| compound | symmetry | case | theory | result | experiment |
|---|---|---|---|---|---|
| CdSiN₂ | P6̄m2, no. 187 | - | r²SCAN+rVV10 | density of states at the Fermi level 0.441 states/eV per atom; mean Fermi velocity 4.092 10⁵ m/s | - |
| InGaN2 | Cm | - | GGA-PBEsol | electron effective mass 0.07 electron masses | - |
| B1 lead selenide | - | - | MS2 | shear modulus (Hill average) 29.60 GPa; Young's modulus (Hill average) 74.75 GPa; elastic constant C11 134.7 GPa; elastic constant C12 11.35 GPa; elastic constant C44 17.22 GPa; Poisson's ratio (Hill average) 0.263 | shear modulus 25.3 GPa (300 K, from measured sound speeds, ultrasonic pulse-echo), Young's modulus 64.3 GPa (polycrystal, PECS sintered, resonant ultrasound spectroscopy), C11 124 GPa (cubic), C12 19.3 GPa (rock salt, 298 K), C44 15.91 GPa (298 K), Poisson's ratio 0.29 (rock salt, ultrasonic sound velocity) |
| cupric oxide | P4₂/mmc, no. 131 | - | DFT-LDA | lowest optical phonon at the zone centre (negative if imaginary) 174.3 cm⁻¹ | - |
| SnSiC₂ | P3m1, no. 156 | - | GGA-PBE | electron effective mass 0.33 electron masses | - |
| WMoTe₄ | - | 2D sheet, both in-plane lattice constants changed by -1.2% | HSE03 | electron affinity 3.46 eV | - |
| orthorhombic tungsten diphosphide | - | +1% biaxial strain parallel to (100) | CHGNet 0.3.0 (machine-learned potential) | volume 15.1 Å³ per atom | unstrained WP2 (Cmc21): volume 14.64 Å³/atom (diffraction) |
| AlIn₃Sb₂Bi₂ | Fmm2, no. 42 | -2% uniaxial deformation along [010] | GGA-PBE | density of states within about 0.2 eV of the Fermi level 0.292 states/eV per atom; energy relative to the unstrained cell 0.988 meV/atom; uniaxial stress, positive in tension -0.536 GPa | - |